Relaxed structures from a DFT study of Sr on Si's site in Si3N4 (P63/m)

They can include metastable forms and reference structures, such as a clean host or a free molecule. Learned potentials proposed many of the starting structures, and made any amorphous part.

A periodic cell (N48Si35Sr, net moment 2 μB), relaxed in HSE06 with forces of up to 0.16 eV/Å left:
84
Lattice="3.8028 -6.5866 5.8122 -7.6055 0 5.8122 -3.8028 -6.5866 -5.8122" pbc="T T T"
Sr -3.831 -6.201 -5.03
N -2.8 -8.738 -2.174
N -2.372 -4.561 -2.197
N -6.328 -6.407 -2.144
N -1.106 -11.207 -0.902
Si -3.614 -9.227 -0.718
N -5.188 -8.521 -0.731
N -9.038 -6.762 -0.711
N -1.443 -6.763 -0.726
Si -6.18 -5.416 -0.736
Si -1.589 -5.036 -0.738
N -4.752 -4.453 -0.732
N -1.36 -1.9 -0.704
N -7.572 -8.78 0.734
N -2.821 -8.723 0.725
N -0.001 -8.681 0.652
Si -5.994 -8.073 0.734
Si -8.902 -7.726 0.732
Si -1.415 -7.715 0.729
N -6.204 -6.359 0.734
N -2.389 -4.562 0.729
Si -4.001 -3.939 0.709
N -3.85 -2.216 0.708
Si -2.3 -1.548 0.728
Si -2.513 -11.978 2.242
Si -5.434 -11.641 2.189
N -3.872 -10.941 2.165
Si -3.601 -9.243 2.182
N -5.19 -8.532 2.19
N -9.03 -6.766 2.184
N -1.434 -6.765 2.182
Si -6.182 -5.422 2.191
Si 1.408 -5.406 2.18
Si -9.096 -4.967 2.157
Si -1.586 -5.049 2.179
N -4.776 -4.43 2.171
N 0.01 -4.378 2.191
N -7.503 -4.346 2.249
Si 0.217 -2.677 2.19
Si -7.37 -2.638 2.189
N -1.357 -1.895 2.164
N -1.096 -11.14 2.28
Si -0.219 -10.547 3.544
Si -7.799 -10.486 3.648
N -0.009 -8.792 3.556
N -2.79 -8.72 3.623
Si 1.578 -8.117 3.618
Si -9.001 -7.714 3.646
Si -1.38 -7.734 3.614
N -6.196 -6.369 3.644
N 1.347 -6.387 3.626
N -2.43 -4.591 3.627
Si -4.015 -3.899 3.62
N -3.814 -2.192 3.613
Si -2.239 -1.502 3.64
Si -5.176 -1.123 3.642
N -6.219 -11.184 3.654
N -7.62 -8.765 3.711
Si -6.01 -8.091 3.654
N -6.589 -2.128 3.654
N -3.711 -10.933 5.027
Si -5.304 -11.561 5.12
Si -3.572 -9.228 5.078
N -5.155 -8.527 5.084
N -1.394 -6.778 5.074
Si -6.212 -5.417 5.094
Si 1.203 -5.446 5.081
Si -1.643 -5.058 5.088
N -7.594 -4.374 5.112
N -4.831 -4.369 5.069
N -0.078 -4.346 5.095
Si -7.384 -2.672 5.089
N -6.001 -11.113 6.545
N -2.791 -8.724 6.54
Si -5.991 -8.095 6.542
Si -1.396 -7.719 6.538
N -6.123 -6.342 6.545
N -2.469 -4.639 6.539
Si -4.022 -3.905 6.529
N 1.268 -6.394 6.554
N -6.58 -2.118 6.55
N -5.154 -8.523 8.003
N -1.424 -6.778 7.993
N -4.812 -4.365 7.986

A periodic cell (N48Si35Sr, charge +1, net moment 3 μB), relaxed in HSE06 with forces of up to 0.27 eV/Å left:
84
Lattice="3.8028 -6.5866 5.8122 -7.6055 0 5.8122 -3.8028 -6.5866 -5.8122" pbc="T T T"
Sr -3.818 -6.197 -5.046
N -2.802 -8.751 -2.171
N -2.377 -4.566 -2.175
N -6.336 -6.399 -2.139
N -1.084 -11.207 -0.896
Si -3.621 -9.229 -0.715
N -5.193 -8.521 -0.73
N -9.058 -6.772 -0.712
N -1.444 -6.77 -0.723
Si -6.172 -5.428 -0.727
Si -1.591 -5.045 -0.712
N -4.763 -4.447 -0.728
N -1.363 -1.901 -0.705
N -7.574 -8.783 0.735
N -2.82 -8.733 0.728
N 0.002 -8.7 0.651
Si -5.996 -8.081 0.735
Si -8.908 -7.749 0.734
Si -1.414 -7.727 0.73
N -6.215 -6.361 0.74
N -2.399 -4.566 0.738
Si -4.006 -3.933 0.715
N -3.849 -2.214 0.709
Si -2.297 -1.548 0.729
Si -2.496 -11.984 2.238
Si -5.429 -11.647 2.164
N -3.862 -10.95 2.181
Si -3.606 -9.245 2.18
N -5.194 -8.538 2.193
N -9.048 -6.774 2.186
N -1.429 -6.775 2.18
Si -6.172 -5.427 2.193
Si 1.399 -5.403 2.175
Si -1.591 -5.059 2.184
Si -9.074 -5.019 2.248
N -4.786 -4.423 2.174
N 0.002 -4.379 2.187
N -7.518 -4.348 2.232
Si 0.208 -2.679 2.192
Si -7.384 -2.623 2.188
N -1.359 -1.889 2.167
N -1.053 -11.169 2.27
N -6.229 -11.194 3.635
Si -7.813 -10.482 3.634
Si -0.224 -10.544 3.556
N -0.008 -8.796 3.557
N -2.791 -8.733 3.622
Si -6.016 -8.088 3.649
Si 1.576 -8.113 3.619
Si -1.38 -7.739 3.615
N -6.207 -6.367 3.642
N 1.357 -6.381 3.624
N -2.433 -4.595 3.627
Si -4.013 -3.9 3.622
N -3.817 -2.192 3.616
Si -2.241 -1.499 3.643
Si -5.183 -1.139 3.628
N -7.623 -8.765 3.707
Si -9.013 -7.73 3.658
N -6.595 -2.137 3.651
Si -5.285 -11.612 5.031
N -3.729 -10.935 5.051
Si -3.583 -9.209 5.076
N -5.167 -8.528 5.081
N -1.393 -6.783 5.074
Si -6.213 -5.412 5.092
Si 1.213 -5.442 5.077
Si -1.639 -5.063 5.081
N -7.6 -4.376 5.105
N -4.833 -4.368 5.068
N -0.073 -4.35 5.098
Si -7.392 -2.675 5.09
N -5.852 -11.033 6.545
N -2.797 -8.733 6.538
Si -5.998 -8.079 6.538
Si -1.398 -7.725 6.532
N -6.129 -6.338 6.541
N -2.465 -4.637 6.529
Si -4.021 -3.911 6.524
N -6.585 -2.119 6.55
N 1.292 -6.391 6.55
N -5.167 -8.526 7.999
N -1.426 -6.783 7.988
N -4.818 -4.365 7.979

A periodic cell (N48Si35Sr, net moment 2 μB), relaxed in DD-RSH-CAM with forces of up to 0.18 eV/Å left:
84
Lattice="3.8028 -6.5866 5.8122 -7.6055 0 5.8122 -3.8028 -6.5866 -5.8122" pbc="T T T"
Sr -3.831 -6.193 -5.184
N -2.814 -8.733 -2.185
N -6.25 -6.382 -2.175
N -2.362 -4.574 -2.187
N -1.126 -11.123 -0.838
Si -3.606 -9.253 -0.727
N -5.183 -8.521 -0.734
N -9.016 -6.766 -0.716
N -1.456 -6.77 -0.732
Si -6.168 -5.404 -0.733
Si -1.574 -5.051 -0.729
N -4.739 -4.446 -0.711
N -1.365 -1.889 -0.72
N -7.573 -8.779 0.733
N -2.827 -8.733 0.726
Si -5.999 -8.073 0.727
Si -8.904 -7.731 0.734
Si -1.427 -7.716 0.72
N -6.193 -6.353 0.727
N -2.386 -4.567 0.73
Si -3.989 -3.931 0.736
N -3.848 -2.211 0.71
Si -2.301 -1.537 0.714
N 0.004 -8.655 0.797
N -1.362 -1.897 2.146
Si -2.6 -12.025 2.186
Si -5.459 -11.634 2.193
N -3.883 -10.933 2.158
Si -3.624 -9.226 2.176
N -5.202 -8.524 2.19
N -9.025 -6.778 2.187
N -1.448 -6.773 2.174
Si -6.179 -5.417 2.193
Si 1.407 -5.404 2.174
Si -1.579 -5.053 2.182
Si -9.092 -4.993 2.155
N -4.776 -4.418 2.183
N 0.007 -4.371 2.175
N -7.506 -4.35 2.248
Si 0.215 -2.673 2.178
Si -7.38 -2.641 2.186
N -1.088 -11.232 2.381
Si -0.159 -10.515 3.635
N -0.017 -8.8 3.57
N -2.794 -8.732 3.614
Si 1.568 -8.09 3.601
Si -9.002 -7.735 3.645
Si -1.388 -7.732 3.612
N -6.188 -6.366 3.641
N 1.27 -6.403 3.584
N -2.429 -4.593 3.625
Si -4.003 -3.888 3.629
N -3.8 -2.175 3.612
N -6.589 -2.128 3.646
Si -2.215 -1.506 3.63
Si -5.178 -1.127 3.639
N -6.219 -11.186 3.667
Si -7.85 -10.524 3.722
N -7.625 -8.776 3.725
Si -6.036 -8.095 3.653
N -3.699 -10.933 5.019
Si 1.279 -5.393 5.014
Si -5.29 -11.561 5.114
Si -3.58 -9.224 5.075
N -5.167 -8.534 5.081
N -1.423 -6.791 5.073
Si -6.199 -5.406 5.086
Si -1.634 -5.068 5.084
N -7.59 -4.372 5.104
N -4.822 -4.355 5.072
N -0.081 -4.363 5.08
Si -7.39 -2.672 5.08
N -5.983 -11.136 6.546
N -2.795 -8.729 6.538
Si -5.985 -8.072 6.537
Si -1.402 -7.721 6.534
N 1.273 -6.385 6.523
N -6.114 -6.329 6.531
N -2.466 -4.64 6.534
Si -4.02 -3.907 6.548
N -6.588 -2.109 6.535
N -5.153 -8.515 7.999
N -1.405 -6.772 7.993
N -4.812 -4.37 7.994

A periodic cell (N48Si35Sr, charge +1, net moment 3 μB), relaxed in DD-RSH-CAM with forces of up to 0.11 eV/Å left:
84
Lattice="3.8028 -6.5866 5.8122 -7.6055 0 5.8122 -3.8028 -6.5866 -5.8122" pbc="T T T"
Sr -3.879 -6.23 -5.193
N -2.817 -8.733 -2.185
N -6.252 -6.376 -2.174
N -2.362 -4.578 -2.169
N -1.11 -11.142 -0.837
Si -3.608 -9.254 -0.725
N -5.182 -8.519 -0.735
N -9.03 -6.753 -0.708
N -1.444 -6.776 -0.726
Si -6.158 -5.409 -0.728
Si -1.573 -5.056 -0.701
N -4.74 -4.445 -0.706
N -1.371 -1.894 -0.72
N -7.573 -8.773 0.733
N -2.819 -8.738 0.726
Si -5.995 -8.075 0.726
Si -8.907 -7.743 0.733
Si -1.419 -7.725 0.728
N -6.194 -6.353 0.73
N -2.387 -4.566 0.74
Si -3.987 -3.929 0.74
N -3.857 -2.211 0.708
Si -2.309 -1.546 0.715
N 0.018 -8.68 0.781
N -1.364 -1.893 2.145
Si -2.601 -12.025 2.183
Si -5.457 -11.63 2.169
N -3.882 -10.93 2.161
Si -3.624 -9.221 2.174
N -5.206 -8.528 2.19
N -9.039 -6.768 2.179
N -1.441 -6.776 2.175
Si -6.159 -5.423 2.195
Si 1.406 -5.403 2.173
Si -1.578 -5.055 2.188
Si -9.045 -5.02 2.25
N -4.774 -4.412 2.186
N 0.008 -4.373 2.172
N -7.497 -4.348 2.243
Si 0.209 -2.675 2.18
Si -7.374 -2.634 2.188
N -1.077 -11.246 2.377
N -6.217 -11.176 3.648
Si -0.17 -10.519 3.64
N -0.021 -8.808 3.558
N -2.795 -8.731 3.614
Si 1.563 -8.097 3.6
Si -1.389 -7.729 3.613
N -6.186 -6.371 3.643
N 1.277 -6.41 3.576
N -2.428 -4.588 3.625
Si -4 -3.883 3.633
N -3.805 -2.165 3.618
N -6.597 -2.119 3.649
Si -2.215 -1.504 3.631
Si -5.184 -1.128 3.63
Si -7.861 -10.524 3.712
N -7.631 -8.775 3.715
Si -6.039 -8.103 3.65
Si -9.01 -7.742 3.655
Si -5.251 -11.586 5.019
N -3.696 -10.929 5.031
Si 1.28 -5.397 5.008
Si -3.575 -9.215 5.073
N -5.188 -8.575 5.093
N -1.419 -6.789 5.071
Si -6.196 -5.401 5.083
Si -1.632 -5.064 5.079
N -7.592 -4.375 5.101
N -0.075 -4.364 5.077
N -4.825 -4.349 5.07
Si -7.396 -2.674 5.082
N -5.979 -11.218 6.55
N -2.802 -8.721 6.539
Si -5.987 -8.049 6.539
Si -1.404 -7.715 6.53
N 1.272 -6.389 6.52
N -6.107 -6.324 6.527
N -2.468 -4.631 6.524
Si -4.023 -3.904 6.543
N -6.59 -2.104 6.535
N -5.172 -8.559 7.988
N -1.406 -6.767 7.991
N -4.813 -4.369 7.991
